r2SCAN predicts that Sn$_3$SeTe$_2$ (P-3m1, #164) (P-3m1 configuration, 33% heteroatomic pairs) has an average volume per atom of 30.5 A^3/atom.
HSE06 gives CdSnSTe (Cm, #8) (under 3 GPa pressure) a computed band-gap energy of 0.00 eV.
rigid-ion Morse (force field) gives Ba3ScAlO6 (Cmcm) an average volume per atom of 15.7 A^3/atom.
PBEsol predicts that Cu$_2$HgSnS$_3$Te (Cm, #8) has an average volume per atom of 22.8 A^3/atom.
r2SCAN gives UIrSn2 (Immm) a computed band-gap energy of 0.00 eV.
HSEsol gives ZnTaNi$_2$ (P4/mmm, #123) (keeping the MgTaNi$_2$ lattice) a computed band-gap energy of 0.00 eV.
PET-MAD-S 1.6+D3(BJ) (machine-learned potential) gives C$_8$H$_{16}$N$_2$O$_8$S$_2$ (P-1, #2) (under 6 GPa pressure) an average volume per atom of 7.5 A^3/atom. Experiment gives C8H16N2O8S2 (P-1) at ambient pressure a volume of 9.32 Å³/atom (295 K, diffraction).
mBEEF gives Zr$_3$Ta$_5$Si$_8$ (Pm, #6) a near-Fermi-level density of states (DOS, window half-width ≈ 0.4 eV) of 0.460 states/eV per atom.
MACE-MPA-0 (machine-learned potential) predicts that NbNi$_4$Pd$_2$Zn (P-4m2, #115) has an average volume per atom of 13.1 A^3/atom.
SevenNet-0 (machine-learned potential) gives ScNiSb (F-43m, #216) (keeping the LuNiSb lattice) a G$_{Hill}$ of 26.06 GPa, an isotropic Young's modulus in the Voigt–Reuss–Hill (VRH) scheme of 70.17 GPa, a single-crystal elastic constant C11 of 111.5 GPa, a single-crystal elastic constant C12 of 58.51 GPa, a single-crystal elastic constant C44 of 25.77 GPa and a Poisson's ratio from the Hill-averaged bulk and shear moduli of 0.346.
PBEsol gives NiSi2 (Fm-3m) a bulk modulus B$_0$ of 159 GPa.
PET-OMat-S (machine-learned potential) gives Hf$_3$IrAu$_2$Al$_3$ (P-62m, #189) a G$_{Hill}$ of 63.79 GPa, an isotropic Young's modulus in the Voigt–Reuss–Hill (VRH) scheme of 166.3 GPa, a single-crystal elastic constant C11 of 210.3 GPa, a single-crystal elastic constant C12 of 87.68 GPa, a single-crystal elastic constant C13 of 118.0 GPa and a single-crystal elastic constant C33 of 204.0 GPa.
r2SCAN gives PdAu$_6$Ga (I4/mmm, #139) a bulk modulus B$_0$ of 149 GPa.
r2SCAN predicts that CoPtGeSi (Pmc2$_1$, #26) has a distance from Co to its farthest first-shell neighbor of 2.924 Å.
BLYP predicts that La$_4$PdAg$_3$ (Pmm2, #25) (+0.75% biaxial strain parallel to (001)) has a near-Fermi-level density of states (DOS, window half-width ≈ 0.2 eV) of 1.036 states/eV per atom.
PBEsol predicts that Pd$_3$Mg (I4/mmm, #139) has an average volume per atom of 14.9 A^3/atom.